First-principles data

compound, symmetry, system, measured, functional, result
zinc silicate-V, -, "Cu atom occupying a Zn lattice site (site 2 of 3), 1 out of 8", -, HSE06, unit-cell parameter a 5.789 Å; cell length b 11.53 Å; c-axis lattice parameter 8.300 Å; average distance from the dopant site to its 6 nearest neighbors 2.100 Å; relative variation of the volume per atom -0.421 %
Hf7TiC8, R-3m, "W substituting for Hf (site 2 of 4), 1 in 21", -, r2SCAN, unit-cell parameter a 3.249 Å; c-axis lattice parameter 63.48 Å; average distance from the dopant site to its 6 nearest neighbors 2.229 Å; relative variation of the volume per atom -0.953 %
baddeleyite (zirconia), -, -, "a = 5.147, b = 5.205, c = 5.319 Å (powder XRD, on the paper's own axes)", r2SCAN, unit-cell parameter a 5.154 Å; cell length b 5.227 Å; c-axis lattice parameter 5.330 Å
NbSn5, "Pmma, #51", "vanadium atom occupying a Nb lattice site, 1 out of 4", -, r2SCAN, unit-cell parameter a 9.784 Å; cell length b 4.108 Å; c-axis lattice parameter 7.352 Å; average distance from the dopant site to its 9 nearest neighbors 2.868 Å; relative variation of the volume per atom -0.927 %
molybdenum mononitride, "P31c, #159", "Hf atom occupying a Mo lattice site (site 1 of 2), 1 out of 24", -, r2SCAN, unit-cell parameter a 5.749 Å; c-axis lattice parameter 5.652 Å; relative variation of the volume per atom 0.703 %
titanium disulfide, "I4_1/amd, #141", "In atom occupying a Ti lattice site, 1 out of 8", -, PBEsol, unit-cell parameter a 6.867 Å; c-axis lattice parameter 9.774 Å; average distance from the dopant site to its 6 nearest neighbors 2.594 Å; relative variation of the volume per atom 3.655 %
In3Se4, "R-3m, #166", "Be atom occupying an In lattice site (3-fold site), 1 out of 12", -, r2SCAN+D3(BJ), unit-cell parameter a 3.955 Å; c-axis lattice parameter 38.60 Å; average distance from the dopant site to its 3 nearest neighbors 2.184 Å; relative variation of the volume per atom -1.113 %
tantalum pentoxide, "Pmmn, #59", "vanadium atom occupying a Ta lattice site, V doping level: 25%", -, HSE06, unit-cell parameter a 3.781 Å; cell length b 12.65 Å; c-axis lattice parameter 3.899 Å; average distance from the dopant site to its 6 nearest neighbors 1.930 Å; relative variation of the volume per atom -3.194 %
Ca3NTe, "R-3m, #166", -, -, r2SCAN, unit-cell parameter a 6.869 Å; c-axis lattice parameter 8.418 Å
Ta2Pt9In, P4/mmm, -, -, r2SCAN, unit-cell parameter a 3.981 Å; c-axis lattice parameter 12.00 Å
Sr3AlO4F, "I4/mcm, #140", "Ca atom occupying a Sr lattice site (10-fold site), 1 out of 12", -, r2SCAN, unit-cell parameter a 6.779 Å; c-axis lattice parameter 11.14 Å; average distance from the dopant site to its 10 nearest neighbors 2.804 Å; relative variation of the volume per atom 0.187 %
HfV5, "P2/m, #10", -, -, PBEsol, unit-cell parameter a 4.453 Å; cell length b 3.049 Å; c-axis lattice parameter 6.718 Å; crystal density 8.357 g/cm^3; nearest-neighbor distance averaged over all atoms 2.501 Å; average nearest-neighbor distance around Hf (CN = 14) 2.882 Å
CdAt2, "C2/m, #12", -, -, r2SCAN+rVV10, unit-cell parameter a 7.536 Å; cell length b 4.353 Å; c-axis lattice parameter 14.36 Å; crystal density 7.621 g/cm^3; nearest-neighbor distance averaged over all atoms 3.083 Å; average nearest-neighbor distance around Cd (CN = 6) 3.084 Å
Pd7Al3, "P-1, #2", "In atom occupying an Al lattice site (10-fold site), 1 out of 9", -, r2SCAN, unit-cell parameter a 4.081 Å; cell length b 5.439 Å; c-axis lattice parameter 7.125 Å; average distance from the dopant site to its 10 nearest neighbors 2.727 Å; relative variation of the volume per atom 1.647 %
YGeS, "I4/mmm, #139", -, -, r2SCAN, unit-cell parameter a 3.768 Å; c-axis lattice parameter 17.71 Å; crystal density 5.114 g/cm^3; nearest-neighbor distance averaged over all atoms 2.726 Å; minimum interatomic distance 2.664 Å
TaAu4, "I4/m, #87", -, -, r2SCAN, unit-cell parameter a 6.399 Å; c-axis lattice parameter 4.226 Å; crystal density 18.60 g/cm^3; nearest-neighbor distance averaged over all atoms 2.836 Å; average nearest-neighbor distance around Ta (CN = 12) 2.889 Å